Computed values

Calculations on Zr$_{2}$LaNaO$_{6}$ (Imm2) with PBE yield a computed largest E$_{g}$ near the Fermi energy of 3.779 eV and a computed gap between the highest occupied and lowest unoccupied levels of 3.779 eV. With HSE06, we obtain for vanadium incorporated on the Ti sublattice (site 2 of 2) in Ti$_{2}$La$_{2}$O$_{7}$ (Cmc2$_{1}$) (1 of 8 replaced) (remark: doubtful) a computed largest E$_{g}$ near the Fermi energy of 3.163 eV. In experiments on undoped Ti2La2O7 (P21), the optical gap is 4.0 eV. Calculations on a neutral vacancy on the O sublattice (next to 1 Ge) in HfGeZrTiO$_{8}$ (C2) (supercell of 24 atoms) with PBE0 yield a computed largest E$_{g}$ near the Fermi energy of 3.924 eV and a computed gap between the highest occupied and lowest unoccupied levels of 3.924 eV. With HSE06, we obtain for Tl3Cl2I (P-6m2) a computed largest E$_{g}$ near the Fermi energy of 2.802 eV and a computed gap between the highest occupied and lowest unoccupied levels of 2.802 eV. Calculations on Te substituting for I in LuOI (P4/nmm) (1 in 8) with PBE+D3(BJ) yield a computed largest E$_{g}$ near the Fermi energy of 2.475 eV and a computed gap between the highest occupied and lowest unoccupied levels of 0.000 eV. With r²SCAN0, we obtain for a neutral vacancy on the O sublattice (site 3 of 3) in Mg$_{4}$H$_{2}$O$_{5}$ (P$\bar{3}$m1) (supercell of 44 atoms) (remark: doubtful) a computed largest E$_{g}$ near the Fermi energy of 3.824 eV. Calculations on Sb incorporated on the Se sublattice in Mo$_{3}$WSe$_{2}$Te$_{6}$ (Imm2) (1 of 4 replaced) with LDA yield a computed largest E$_{g}$ near the Fermi energy of 0.493 eV and a computed gap between the highest occupied and lowest unoccupied levels of 0.000 eV. With HSE06@PBE, we obtain for a neutral Se interstitial in SiSe$_{2}$ (Ibam) (supercell of 48 atoms) a computed largest E$_{g}$ near the Fermi energy of 2.334 eV and a computed gap between the highest occupied and lowest unoccupied levels of 2.334 eV. Experimentally, undoped SiSe2 (phase not stated) has a band gap of 2.4 eV. With PBE0@PBE, we obtain for La$_{2}$Si$_{2}$O$_{7}$ (P2$_{1}$/m) a computed largest E$_{g}$ near the Fermi energy of 8.393 eV and a computed gap between the highest occupied and lowest unoccupied levels of 8.393 eV. Calculations on a neutral vacancy on the Al sublattice (site 1 of 3) in ordered Ga$_{0.5}$Al$_{1.5}$O$_{3}$ (R3) (supercell of 40 atoms) with PBE yield a computed largest E$_{g}$ near the Fermi energy of 4.357 eV and a computed gap between the highest occupied and lowest unoccupied levels of 0.000 eV. As measured, Ga0.5Al1.5O3 (alloy, R-3c) has a band gap of 7.88 eV (film, XPS energy-loss onset). With LDA, we obtain for SiGe5N8 (Pm) a computed largest E$_{g}$ near the Fermi energy of 2.539 eV and a computed gap between the highest occupied and lowest unoccupied levels of 2.539 eV. Calculations on AlIn$_{2}$P$_{2}$Sb (Imm2) with HSE06@PBE yield a computed largest E$_{g}$ near the Fermi energy of 1.006 eV and a computed gap between the highest occupied and lowest unoccupied levels of 1.006 eV.